{"compound": "lanthanum orthoniobate", "space_group": "#141", "method": "PET-OMat-S (machine-learned potential)", "cell volume per atom [A^3/atom]": 17, "observed": "LaNbO4 (C2/c): volume 13.95 Å³/atom (diffraction)"}
{"compound": "NaInO2", "space_group": "R3m", "method": "HSE06 hybrid DFT", "cell volume per atom [A^3/atom]": 13}
{"compound": "MgHf₃C", "space_group": "#221", "method": "DFT-LDA", "cell volume per atom [A^3/atom]": 18}
{"compound": "Sc₂SiTe", "space_group": "#166", "system": "(101̄0) in-plane biaxial strain of +1%", "method": "HSE03+SOC", "cell volume per atom [A^3/atom]": 23}
{"compound": "Nowotny–Juza lithium zinc arsenide", "system": "at 1.5 gigapascals", "method": "r2SCAN meta-GGA", "cell volume per atom [A^3/atom]": 17}
{"compound": "B2 YIr", "space_group": "#221", "method": "PET-OMAD-S (machine-learned potential)", "cell volume per atom [A^3/atom]": 19, "observed": "volume 19.65 Å³/atom (diffraction)"}
{"compound": "Cu3Au-type Pt₃Sn", "system": "(001) in-plane biaxial strain of +2%", "method": "rev-vdW-DF2", "cell volume per atom [A^3/atom]": 17, "observed": "unstrained Pt3Sn (Pm-3m): volume 16.00 Å³/atom (diffraction)"}
{"compound": "Al4AsS3", "space_group": "I4/mmm", "system": "+1.2% uniaxial strain along [001]", "method": "r2SCAN+rVV10", "cell volume per atom [A^3/atom]": 17}